Calculated properties

Calculations on RbMg4Sb3 [P4/mmm] (-1% uniaxial strain along [001]) with HSE06 yield a computed bandgap energy of 1.3 eV.
Calculations on monoclinic SnSi₇C₂ [Cm] (biaxial ε_∥ = -0.8%, (001) plane) with HSE06 (remark: doubtful) yield a computed bandgap energy of 0.3 eV.
With LDA, we obtain for tetragonal Fe-Pt-Pd compound FePt₄Pd [P4/mmm] (FM configuration) a net magnetic moment μ of 0.5 μ_B/atom.
Calculations on orthorhombic erbium iron carbide ErFeC₂ [Amm2] with HSE03 yield a computed bandgap energy of 0.0 eV.
Calculations on rhombohedral potassium uranium fluoride KUF₆ [R-3] with PBEsol yield a c44 of 4.36 GPa, a maximum atom-resolved spin moment of 1.068 μB, a Hill-averaged Poisson ratio of 0.279, an isotropic aggregate V_P of 2.163 km/s, a v_t (polycrystal) of 1.198 km/s and a Debye temperature (elastic) of 156.4 K.
With MACE-MPA-0 (machine-learned potential), we obtain for orthorhombic Co-Sn-Al compound Co₆Sn₅Al [Cmmm] (biaxial ε_∥ = +3.6%, (010) plane) an average volume per atom of 15 Å3/atom.
With HSE06, we obtain for monoclinic silver lithium titanium sulfide Ag₂Li₂TiS₄ [C2] a computed bandgap energy of 2.6 eV.
Calculations on triclinic C₁₀H₂CuF₁₂O₄ [P-1] (external pressure of 2 GPa) with r2SCAN+D3(BJ) (remark: doubtful: two programs disagree under rVV10) yield a unit-cell edge length b of 5.680 Å, a lattice constant c of 11.14 Å and a relative volume change of -11.59 %. Measurements on C10H2CuF12O4 (P-1) find a = 5.53, b = 6.038, c = 11.266 Å (248 K, X-ray diffraction, on the paper's own axes).
Calculations on tetragonal Ba₂LuO₃F [P4/nmm] with PBE0 yield a computed direct band gap of 5.602 eV.
With PBEsol, we obtain for monoclinic Mg₄WTe₃O₁₆ [C2] (-3% (001) biaxial strain, out-of-plane dimension fixed) an average in-plane stress (σ_xx + σ_yy)/2 (tensile > 0) of -11.03 GPa.
Calculations on monoclinic Sc-Nb-Ru-In compound Sc₅NbRu₈In₂ [P2/m] with r2SCAN+SOC yield a D(E) averaged from about 0.4 eV below to about 0.4 eV above E_F of 0.715 states/eV per atom.
Calculations on monoclinic Co-Pd-Ni compound CoPdNi₄ [Pm] with PET-OMat-S (machine-learned potential) yield an average volume per atom of 12 Å3/atom.
Calculations on Sc8AsPBi6 [Immm] with r2SCAN yield a distance from Bi to its farthest first-shell neighbor of 3.104 Å.
With MS-PBEl, we obtain for LaSiBi2 [P4/mmm] (on the lattice of LaGeBi2) (remark: doubtful) a D(E) averaged from about 0.2 eV below to about 0.2 eV above E_F of 0.628 states/eV per atom and a mean Fermi speed of 6.891 10⁵ m/s.
With evGW0@r2SCAN, we obtain for monoclinic LaSc₃As₄Se₄ [Pm] (+2.25% (010) biaxial strain, out-of-plane dimension fixed) a computed direct band gap of 0.982 eV.
Calculations on HfPt2Se4Te2 [Cm] (+1% biaxial strain in the (001) plane) with r2SCAN+D3(BJ) yield an average volume per atom of 25 Å3/atom.
Calculations on L10 RhMn [P4/mmm] with PBEsol yield an average volume per atom of 13 Å3/atom. In experiments on it, the volume is 13.75 Å³/atom (diffraction).
Calculations on rosiaite-type manganese antimonate with r2SCAN yield a cell parameter a of 5.216 Å, a lattice constant c of 4.639 Å, a ρ_calc of 5.992 g/cc and a mean nearest-neighbour (NN) spacing of 2.022 Å. Experimentally, MnSb2O6 (P-31m) has a = 5.207, c = 4.663 Å (298 K, diffraction).
Calculations on WMoIrCu [Pmm2] (at 20 GPa) with PET-OMat-S (machine-learned potential) yield an average volume per atom of 14 Å3/atom.
With r2SCAN+rVV10, we obtain for orthorhombic tin monoxide (SnO) [Pca2₁] (uniaxially strained by -1.5% along [100]) a distance from O to its farthest first-shell neighbor of 2.124 Å and a mean strain normal to the load axis of 0.168 %.
With r2SCAN-L, we obtain for orthorhombic SrPbCuO₂F₂ [Cmcm] (remark: doubtful: it includes the strain energy of another functional's geometry) a formation energy from the elements of -2.2 eV per atom.
Calculations on CuMnGaS3 [P1] (spins parallel) with HSE06 yield a computed bandgap energy of 1.8 eV.
Calculations on rhombohedral Ir-Zn compound Ir₃Zn₂ [R-3m] with PET-OMat-S (machine-learned potential) yield a VRH shear modulus G of 95.55 GPa, an E_VRH of 251.0 GPa, a c11 of 397.3 GPa, a c12 of 146.1 GPa, a c13 of 132.8 GPa and a c33 of 400.1 GPa.
With PBEsol, we obtain for CuPt-type InGaP₂ (ordered R3m structure with 50% unlike-atom pairs) an E_rel (reference: R3m ordering, 25% unlike pairs) of 0.592 meV atom⁻¹.